C1 Ta3 V2 W1 in Fd-3m
functional: r²SCAN, quasi-harmonic to first order
mean linear thermal expansion coefficient at 300 K from r2SCAN: 5.2 ppm/°C
average linear thermal expansion coefficient from 300 to 1000 K calculated with r2SCAN: 5.8 ppm/°C
mode-averaged Grüneisen parameter at 300 K calculated with the r²SCAN functional: 1.50
r2SCAN thermal pressure coefficient at 300 K: 3.80 MPa/K

Ca2 Cu2 S1 Si2 Y1 in R-3m, spin-orbit: if heavy
functional: r²SCAN
ρph(300 K) along the most conductive axis: 13.47 μΩ·cm
electrical resistivity anisotropy ratio (max/min): 1045.36
electrical resistivity due to phonon scattering at 77 K in the Ziman approximation, using r2SCAN with any correction for spin-orbit interaction: 2.51 μΩ·cm
r2SCAN phonon-limited temperature coefficient of resistivity α at 300 K with any correction for spin-orbit coupling: 0.388 % per K
Drude momentum relaxation time of electrons at 300 K in r2SCAN, with any spin-orbit coupling correction included: 22.2 fs
Drude plasma energy at the r2SCAN level, with any correction for the spin-orbit interaction: 3.31 eV

As3 Ca2 Ga1 In1 Pt1(0001) surface in P3m1
functional: r²SCAN+rVV10
E_surf: 0.97 J/m^2

Ge2 Pt1 S2 in R-3
functional: TASK
calculated Eg: 0.00 eV

As2 Ga10 Si1 Te13 Zn2 in P1
functional: r²SCAN
net magnetization: 0.00 μB/atom

Mo2 Nb3 Tc3 in Pmmm
functional: r²SCAN
shear modulus: 122 GPa
Young's modulus: 316 GPa

barium triselenide (BaSe3) in P-421m, temperature: 300
functional: r²SCAN+rVV10
κph ∥ c (300 K, BTE, r2SCAN): 1.28 W m-1 K-1
measured: thermal conductivity 1.07 W/(m K) (polycrystal, 295 K, total thermal conductivity of a semiconductor)

wurtzite zinc sulfide
functional: G0W0 from r²SCAN (with r²SCAN's spin-orbit coupling added)
calculated lowest direct energy gap at the G0W0 level including spin–orbit interaction: 3.75 eV
calculated difference between the direct and fundamental band gaps (G0W0+SOC): 0.00 eV

K2 Li1 S2 Se2 Ta1 in Fmm2
functional: r²SCAN
ε_elec from r2SCAN: 4.38

Cd9 Na6 O18 Sn2 Ti1 in C2
functional: HSE
net magnetization: 0.00 μB/atom

Ni3N in P6322, (20-21) surface, no spin
functional: r²SCAN
electron work function: 4.67 eV

Al4 Ir3 Os1(321) surface in Im-3m
functional: GGA-PBEsol
E_surf: 2.92 J/m^2